| crystal | symmetry | case | functional | remark | result | experiment |
|---|---|---|---|---|---|---|
| tetragonal LaScAs | P4/nmm, tetragonal | - | DFT (LDA) | - | N(E) within ~0.2 eV of EF 1.263 states/eV per atom | - |
| trigonal AuAg4In | P3m1, trigonal | - | DFT (PBEsol) | doubtful | N(E) within ~0.2 eV of EF 0.264 states/eV per atom | - |
| rocksalt hafnium(III) nitride | - | uniaxial strain ∥ [111]: -1.2% | LAK | - | N(E) within ~0.2 eV of EF 0.295 states/eV per atom; ⟨vF⟩ 11.01 10⁵ m/s | - |
| rhombohedral La4Lu | R-3m, rhombohedral | at p = 2 GPa | DFT (LDA) | - | N(E) within ~0.2 eV of EF 1.719 states/eV per atom | - |
| trigonal BaCaHg2Al2 | P-3m1, trigonal | - | DFT (PBEsol) | - | N(E) within ~0.2 eV of EF 0.409 states/eV per atom; VRH shear modulus G 32.30 GPa; Hill-averaged Young's modulus 78.93 GPa; elastic tensor component C11 115.7 GPa; elastic tensor component C12 28.30 GPa; elastic tensor component C13 21.09 GPa | - |
| hexagonal Sc3AuZn3Si2 | P-62m, hexagonal | - | LDA (VWN) | - | N(E) within ~0.2 eV of EF 0.257 states/eV per atom | - |
| tetragonal TiAgCu2 | I4/mmm, tetragonal | lattice parameters set to TiRhCu2 values | DFT (PBEsol) | - | N(E) within ~0.2 eV of EF 0.815 states/eV per atom; ⟨vF⟩ 2.540 10⁵ m/s; orientationally averaged unscreened plasma frequency 3.901 eV; bare in-plane plasma frequency ωp,ab 4.556 eV; directionally averaged resistivity–mean free path product 11.47 10⁻¹⁶ Ω m²; in-plane ρ0 × λ (⊥ c) 8.722 10⁻¹⁶ Ω m² | - |
| rhombohedral Ga4BP4Sb | R3m, rhombohedral | at p = 6 GPa | hybrid DFT (HSE06) | - | N(E) within ~0.2 eV of EF 0.078 states/eV per atom | - |
| tetragonal CaPt3B | P4mm, tetragonal | - | HSEsol | - | N(E) within ~0.2 eV of EF 0.265 states/eV per atom | - |
| BaAuInGe2 | I-4m2 | on the lattice of BaAuAgGe2 | SCAN+rVV10 | - | N(E) within ~0.2 eV of EF 0.215 states/eV per atom | - |
| hexagonal Ni2InSb | P-6m2, hexagonal | - | r2SCAN+rVV10 | - | N(E) within ~0.2 eV of EF 0.512 states/eV per atom; ⟨vF⟩ 6.619 10⁵ m/s | - |
| Zn5AuCu2 | I4/mmm | - | HSE12s | - | N(E) within ~0.2 eV of EF 0.224 states/eV per atom | - |
| Heusler TiNi2In | - | - | OFR2 | - | N(E) within ~0.2 eV of EF 0.850 states/eV per atom; ⟨vF⟩ 2.891 10⁵ m/s | - |
| tetragonal Au2AgAl | P4/mmm, tetragonal | - | WC | - | N(E) within ~0.2 eV of EF 0.266 states/eV per atom | - |
| orthorhombic Ca2ZnNi2 | Immm, orthorhombic | +1.6% biaxial strain parallel to (100), zero out-of-plane strain | OFR2 | - | N(E) within ~0.2 eV of EF 0.522 states/eV per atom; E_strained − E_unstrained 3.194 meV atom⁻¹; direction-averaged in-plane stress σip (positive for tension) 2.059 GPa | - |
| orthorhombic LiZr3 | Pmmn, orthorhombic | - | DFT (PBEsol) | - | N(E) within ~0.2 eV of EF 1.048 states/eV per atom; VRH shear modulus G 28.52 GPa; Hill-averaged Young's modulus 75.75 GPa; νH 0.328; isotropic aggregate VP 4.443 km s⁻¹; transverse acoustic velocity vT in polycrystalline form 2.248 km s⁻¹ | - |
| cubic Mn3Pt | Pm-3m, cubic | under biaxial strain of +1% in the (110) plane | AM05 | - | N(E) within ~0.2 eV of EF 1.290 states/eV per atom; ⟨vF⟩ 3.315 10⁵ m/s; spin polarization around the Fermi energy 15.63 %; maximum atom-resolved spin moment 0.552 μB; E_strained − E_unstrained 4.697 meV atom⁻¹; direction-averaged in-plane stress σip (positive for tension) 6.498 GPa | Mn3Pt (Pm-3m): ordered moment = 3 μB (for Mn, give or take 0.3, at 77 K, by neutron diffraction, on a powder) |
| tetragonal NbRuCu | I4mm, tetragonal | - | r2SCAN-L | - | N(E) within ~0.2 eV of EF 0.705 states/eV per atom; ⟨vF⟩ 2.031 10⁵ m/s | - |
| D03 triiron silicide | - | - | DFT (LDA) | - | N(E) within ~0.2 eV of EF 1.069 states/eV per atom; ⟨vF⟩ 1.626 10⁵ m/s; spin polarization around the Fermi energy 47.73 %; maximum atom-resolved spin moment 2.283 μB | ordered moment = 2.3 μB (DO3, for Fe, B site, neutron diffraction) |
| cubic LiAuTe | F-43m, cubic | - | hybrid DFT (HSE06) | - | N(E) within ~0.2 eV of EF 0.009 states/eV per atom | - |
| B2 NiMn | Pm-3m, cubic | uniaxial strain ∥ [110]: +0.8% | DFT (PBEsol) | - | N(E) within ~0.2 eV of EF 0.770 states/eV per atom; ⟨vF⟩ 3.297 10⁵ m/s; spin polarization around the Fermi energy -63.09 %; maximum atom-resolved spin moment 3.424 μB; E_strained − E_unstrained -0.521 meV atom⁻¹; axial stress under uniaxial loading (tensile positive) -0.032 GPa | - |
| orthorhombic CaCu2 | Imma, orthorhombic | lattice parameters set to CaAu2 values | hybrid DFT (HSE06) | - | N(E) within ~0.2 eV of EF 0.334 states/eV per atom | - |
| orthorhombic CoPdAgIn | Pmmm, orthorhombic | - | DFT (LDA) | doubtful: it relaxed to a cell whose proportions differ from the given one's by over 8% | N(E) within ~0.2 eV of EF 0.926 states/eV per atom; ⟨vF⟩ 2.198 10⁵ m/s; spin polarization around the Fermi energy -71.34 %; maximum atom-resolved spin moment 0.920 μB | - |
| monoclinic Ta2Li | P2_1/m, monoclinic | at p = 20 GPa | hybrid DFT (HSE06) | - | N(E) within ~0.2 eV of EF 0.595 states/eV per atom | - |
| CaSc2Rh3 | P4/mmm | - | optB88-vdW | - | N(E) within ~0.2 eV of EF 0.380 states/eV per atom | - |
| cubic HfNb3C4 | Pm-3m, cubic | - | DFT (PBEsol) | - | N(E) within ~0.2 eV of EF 0.313 states/eV per atom | - |
| monoclinic VNi5 | C2/m, monoclinic | uniaxial strain ∥ [001]: +1% | hybrid DFT (HSE06) | - | N(E) within ~0.2 eV of EF 0.515 states/eV per atom; E_strained − E_unstrained 0.605 meV atom⁻¹; axial stress under uniaxial loading (tensile positive) 1.905 GPa | - |
| monoclinic TaMnTe4 | P2/m, monoclinic | - | hybrid DFT (HSE06) | - | N(E) within ~0.2 eV of EF 0.302 states/eV per atom; spin polarization around the Fermi energy 59.62 %; maximum atom-resolved spin moment 4.244 μB | - |
| cubic Co2FeSi | Fm-3m, cubic | uniaxial strain ∥ [001]: -1.2% | OFR2 | - | N(E) within ~0.2 eV of EF 0.756 states/eV per atom; ⟨vF⟩ 2.947 10⁵ m/s; spin polarization around the Fermi energy -56.65 %; maximum atom-resolved spin moment 2.870 μB; E_strained − E_unstrained 0.935 meV atom⁻¹; axial stress under uniaxial loading (tensile positive) -2.075 GPa | unstrained Co2FeSi (L2_1 full Heusler, Fm-3m): ordered moment = 2.6 μB (for Fe, 300 K, XMCD at L2) |
| trigonal BaLaCd2Sn2 | P-3m1, trigonal | - | DFT (PBEsol) | - | N(E) within ~0.2 eV of EF 0.503 states/eV per atom; orientationally averaged unscreened plasma frequency 2.932 eV; bare in-plane plasma frequency ωp,ab 3.487 eV; bare c-axis plasma frequency ωp,c 1.216 eV; directionally averaged resistivity–mean free path product 26.91 10⁻¹⁶ Ω m²; in-plane ρ0 × λ (⊥ c) 19.55 10⁻¹⁶ Ω m² | - |
| tetragonal InZrTe | P4/nmm, tetragonal | - | HISS | - | N(E) within ~0.2 eV of EF 0.402 states/eV per atom | - |
| monoclinic Ag2Al | C2/c, monoclinic | lattice parameters set to Ag2In values | DFT (PBEsol) | - | N(E) within ~0.2 eV of EF 0.330 states/eV per atom; orientationally averaged unscreened plasma frequency 7.481 eV; directionally averaged resistivity–mean free path product 10.13 10⁻¹⁶ Ω m² | - |